When AgCuMg (No. 74) is calculated with PET-MAD-S 1.6 (machine-learned potential), the formation energy is -0.08 eV per atom. In experiments on SiO2 (P42/mnm), the optical gap is 8.75 eV (single crystal, 290 K, optical absorption threshold). When β-tridymite silicon dioxide (No. 194) is calculated with HSE06@PBE, the theoretical smallest direct gap is 7.170 eV. Experiment gives unstrained La2O3 (P-3m1) a highest zone-centre phonon of 408 cm⁻¹ (single crystal, Raman spectroscopy). When hexagonal La2O3 (P-3m1) (+1.5% biaxial strain in the (0001) plane) is calculated with PBEsol (remark: without LO-TO splitting), the highest zone-center phonon is 436 cm⁻¹. When Ba2Br3Hf2P3 (No. 187) is calculated with PBEsol, the theoretical band gap is 0.00 eV. When GeO8Si2Sn (No. 6) (+2% (010) biaxial strain) is calculated with HSE06@PBE, the theoretical smallest direct gap is 3.597 eV. When Ag6InSn (No. 25) (+0.5% (100) biaxial strain) is calculated with LDA, the volume is 18.1 Å³ per atom. We ran PBE on Hf4Ti4Co7In15 (Imm2) and found that its volume is 18.2 Å³ per atom. We ran mBJ on Os4GeSi3 (R3) (+3% biaxial strain in the (11-20) plane, other dimensions held) (remark: doubtful) and found that its electron effective mass is 1.50 electron masses. We ran r2SCAN+rVV10 on I6Pb2Sn (No. 164) (+3% (0001) biaxial strain) and found that its volume is 43.0 Å³ per atom. We ran PBE+U on Cr3Li2O10Pr2 (No. 12) and found that its formation energy is -2.60 eV per atom. Experimentally, SnI2 (C2/m) has a formation enthalpy of -144 kJ/mol, or -0.4975 eV/atom (298 K). When tin diiodide (SnI2) (No. 62) is calculated with PET-MAD-S 1.6 (machine-learned potential) (remark: doubtful: it includes the strain energy of another functional's geometry), the formation energy is -0.65 eV per atom. When Ni3RuSi4 (No. 6) is calculated with SevenNet-0 (machine-learned potential) (remark: without LO-TO splitting), the highest zone-center phonon is 387 cm⁻¹. We ran PBE on AsLi2O6Ta (No. 146) and found that its lattice constant a is 5.058 Å, its lattice constant c is 13.30 Å, its density is 6.183 g/cm³, its mean distance to the nearest neighbour is 1.896 Å, its shortest distance from Ta to its first shell of neighbours is 1.951 Å and its longest distance from Ta to its first shell of neighbours is 2.038 Å. When B2Te5 (No. 87) is calculated with RPBE, the elastic constant C33 is 86.05 GPa, the elastic constant C44 is 8.99 GPa, the Poisson's ratio (Hill average) is 0.111, the longitudinal speed of sound in a polycrystal is 2.513 km/s, the transverse speed of sound in a polycrystal is 1.663 km/s and the elastic Debye temperature is 173.1 K. Experiment gives GeSb2Te4 (R-3m) a formation enthalpy of -79.14 kJ/mol (layered tetradymite-like, 298 K, silver-saturated, extrapolated from 455-505 K, EMF of galvanic cells). We ran PBE on trigonal GST124 (remark: doubtful: it includes the strain energy of another functional's geometry) and found that its formation energy is -0.01 eV per atom. We ran LDA on AlGaN2 (No. 156) (+1.5% (10-10) biaxial strain) and found that its energy relative to the unstrained cell is 6.135 meV/atom and its mean in-plane stress, positive in tension is 6.017 GPa.